Computed values

Crystal	Symmetry	System	Method	Result	experimental value
Li8PtO6	R-3	Mn substituting for Li (12-fold site), 6.25% Mn	HSE06 hybrid DFT	calculated widest gap near the Fermi level 3.175 eV; calculated gap between filled and empty levels 3.175 eV; net spin moment of the cell 4 μB; largest spin moment on one atom 3.373 μB	-
K5AuO2Te	P4/mmm	neutral Te vacancy, 36-atom cell	r2SCAN meta-GGA	calculated widest gap near the Fermi level 1.187 eV; calculated gap between filled and empty levels 0.048 eV	-
LaFBrI	No. 160	substitutional sulfur on the iodine site, 1 in 7	PBE0	calculated widest gap near the Fermi level 2.967 eV; calculated gap between filled and empty levels 1.894 eV; net spin moment of the cell 1 μB; largest spin moment on one atom 0.488 μB	-
Cd6Zn2SSe7	No. 156	-	DD-r²SCANH	calculated widest gap near the Fermi level 2.021 eV; calculated gap between filled and empty levels 2.021 eV	-
cubic perovskite cesium cadmium trichloride	-	substitutional antimony on the cadmium site, 1 in 8	HSE06 hybrid DFT	calculated widest gap near the Fermi level 3.025 eV; calculated gap between filled and empty levels 0.000 eV	undoped CsCdCl3 (P63/mmc): optical gap 4.75 eV (optical absorption)
thortveitite-type indium digermanate	No. 12	-	DSH	calculated widest gap near the Fermi level 5.302 eV; calculated gap between filled and empty levels 5.302 eV	band gap 4.43 eV
Ba2WO5	No. 62	substitutional silver on the tungsten site, 1 in 4	optB88-vdW	calculated widest gap near the Fermi level 1.357 eV; calculated gap between filled and empty levels 0.000 eV	undoped Ba2WO5 (Pnma): band gap 3.9 eV (powder, UV-vis diffuse reflectance)
K3NaP2O6F2	No. 164	-	DD-RSH-CAM	calculated widest gap near the Fermi level 9.907 eV; calculated gap between filled and empty levels 9.907 eV	-